Calculated properties

crystal; symmetry; case; theory; remark; top zone-centre optical mode [cm-1]; experiment
Nb5WMo4; P4/mmm; -; DFT-HSE06; without LO-TO splitting; 269; -
NiO; Fm-3m, #225; -; rigid-ion Morse (force field); "not the ground state; without LO-TO splitting"; 356; highest zone-centre phonon = 399 cm⁻¹ (at room temperature, by infrared reflectivity, on a single crystal)
Hf7Mo; I4/mmm, #139; -; PET-OMat-S (machine-learned potential); without LO-TO splitting; 147; -
TiPdS2; P-6m2, #187; -; DFT-PBEsol; without LO-TO splitting; 489; -
Ta8N; P42/mnm, #136; -; DFT-PBEsol; without LO-TO splitting; 694; -
W16AgAu; C2/m; -; EAM (force field); without LO-TO splitting; 229; -
KRuF6; R-3, #148; -; DFT-PBEsol; without LO-TO splitting; 632; -
ScNi2Cd; Fm-3m, #225; -; DFT (LDA); without LO-TO splitting; 251; -
La2ZrSn2; Immm, #71; -; DFT-PBEsol; without LO-TO splitting; 196; -
Ti3VTe6; R-3, #148; -; PET-OMat-S (machine-learned potential); without LO-TO splitting; 257; -
PdFe; Pm-3m, #221; -; DFT-r2SCAN; "not the ground state; without LO-TO splitting"; 180; -
Cu2CdSiS2Se2; C2, #5; -; PET-OMat-S (machine-learned potential); without LO-TO splitting; 462; -
Sc3CP; Cmcm, #63; -; DFT-PBEsol; without LO-TO splitting; 521; -
LiSeAsS; Cm, #8; -; DFT (LDA); without LO-TO splitting; 395; -
Co8Pt; I4/mmm; -; MACE-MPA-0 (machine-learned potential); without LO-TO splitting; 240; -
C7H13Cl2N; P212121, #19; at 0.5 gigapascals; HSE06+D3(BJ); "doubtful: the cell isn't fully relaxed; without LO-TO splitting"; 3172; -
Sr3Ga3Ge2TaO14; P321, #150; -; r²SCAN+D3(BJ); without LO-TO splitting; 836; -
ordered Mg0.25Zn0.75Se; P3m1, #156; -; DFT-PBEsol; without LO-TO splitting; 317; -
Li2SiSe2S; Cmc21, #36; -; MACE-MPA-0 (machine-learned potential); without LO-TO splitting; 449; -
Na9PTe3; Pm-3m, #221; -; PBEsol+D3(BJ); without LO-TO splitting; 288; -
Sc2ZrTiCo4; P4/mmm, #123; -; MACE-MPA-0 (machine-learned potential); without LO-TO splitting; 273; -
C4F12O5Sb2; C2/c, #15; at 3 gigapascals; HSE06+D3(BJ); without LO-TO splitting; 1715; -
CsAsH4; C2, #5; -; PET-OMat-S (machine-learned potential); "doubtful: it relaxed to a cell whose proportions differ from the given one's by over 8%; without LO-TO splitting"; 2074; -
Cd2Al3GaSe8; C2, #5; -; PET-MAD-S 1.6 (machine-learned potential); without LO-TO splitting; 386; -